beta-Ba3Ge4: theory against experiment

Volume: experiment: 31.93 Å³/atom (diffraction) | calculated: r²SCAN 32.33 Å³/atom